DFT-r2SCAN predicts that RaAu (space group P6₃/mmc) has a volume of 40.0 Å3/atom.

As measured, Mg(OH)F (Pnma) has a volume of 9.10 Å³/atom (diffraction). DFT-HSE06 predicts that Mg(OH)F (space group Pmn2₁) has a volume of 8.8 Å3/atom.

DFT-r2SCAN predicts that NiMnN (space group P4/mmm) has a volume of 10.1 Å3/atom.

DFT-PBEsol gives Na₃SrNiGe (space group P4/nmm) a volume of 29.2 Å3/atom.

In the lab, Li3Sc(BO3)2 (P21/c) shows a volume of 9.69 Å³/atom (293 K, diffraction). DFT-r2SCAN gives Li₃Sc(BO₃)₂ (space group P2₁/c) a volume of 9.7 Å3/atom.

DFT-r2SCAN gives Ba₂LuBiO₆ (space group R3̄) a volume of 15.5 Å3/atom.

DFT-r2SCAN gives BaZnTiO₄ (space group Cc) a volume of 16.3 Å3/atom.

As measured, KSnSb (P63mc) has a volume of 35.89 Å³/atom (diffraction). r2SCAN+rVV10 gives KSnSb (space group R3̄m) a volume of 36.1 Å3/atom.

Experimentally, K2NaCrF6 (Fm-3m) has a volume of 14.17 Å³/atom (293 K, diffraction). r2SCAN+U predicts that K₂NaCrF₆ (space group Fm3̄m) has a volume of 14.0 Å3/atom.

Experiment gives KNbO3 (Amm2) a volume of 12.94 Å³/atom (diffraction). DFT-r2SCAN gives orthorhombic KNbO₃ a volume of 13.0 Å3/atom.

DFT-r2SCAN predicts that Zr₃Nb₂Ge₃B (space group Cmcm) has a volume of 16.9 Å3/atom.

DFT-r2SCAN predicts that IrSI (space group F4̄3m) has a volume of 26.0 Å3/atom.